Calculated properties

ZrGeO4 (C2/m), (100) surface, 11.2 Å film | r2SCAN | surface energy 0.7 J/m²
Mg3Cd2BeZn2S8 (Cmm2) | TPSS | mean electron effective mass 0.22 electron masses
indium aluminum gallium antimonide In3Al2GaSb6 (C2, #5) | PBEsol (remark: doubtful: the gap is so narrow that the bands may be inverted) | mean electron effective mass 0.02 electron masses
CuPt-type GaAs0.5Sb0.5, (11-20) facet, 8.3 Å thick film | PET-OMat-S (machine-learned potential) | surface energy 0.4 J/m²
MoSTe (P-3m1, #164), freestanding sheet, 1L | HSE06 | computed band gap 1.7 eV
In4Te2SeS (Pm, #6), freestanding sheet, 1L | revPBE+D3(BJ) (remark: doubtful: it includes the strain energy of another functional's geometry) | formation energy -0.3 eV per atom
δ-Al3Ni2 (P-3m1, #164), (0001) facet, 4.9 Å thick film | r2SCAN | work function 4.6 eV
tantalum tin sulfide TaSnS4 (P2/m, #10), freestanding sheet, 1L | PBE+D3(BJ) | work function 5.5 eV
CaHgBi (F-43m) | PBE | density of states within about 0.4 eV of the Fermi level 0.548 states/eV per atom
magnesium cadmium zinc sulfide MgCd3Zn2S6 (P3m1, #156), neutral zinc vacancy defect (site 2 of 2), 36 atoms/cell | LDA (remark: doubtful: the moment doesn't fit the electron count, so bands are partly filled on this k-mesh) | net spin moment of the cell 1.548 μB | largest spin moment on one atom 0.342 μB
gamma-CuTi-type ZrAg, neutral silver vacancy defect, Zr-rich case, periodic cell with 32 atoms | r2SCAN+rVV10 (remark: doubtful: it includes the strain energy of another functional's geometry) | formation energy 1.2 eV
niobium tin selenide NbSn2Se6, freestanding sheet | PBEsol | work function 5.5 eV
YBiSbO4Br (I4/mmm, #139) | PBEsol | volume 16 Å³ per atom
intermetallic CoHf, (110)-oriented slab, film thickness ~9 Å | PBEsol | computed band gap 0.0 eV
LiZnPS4 (lithium zinc thiophosphate) (I-4, #82), tin on the phosphorus site, 1/5 substitution | HSE06 | computed widest gap near the Fermi level 3.784 eV | computed gap between filled and empty levels 0.000 eV | net spin moment of the cell 0.984 μB | largest spin moment on one atom 0.091 μB [measured: undoped LiZnPS4 (I-4): band gap 3.38 eV (powder, optical gap)]
AlIn3Ga2P2Sb4 (C2, #5) | PET-MAD-S 1.6 (machine-learned potential) | formation energy -0.3 eV per atom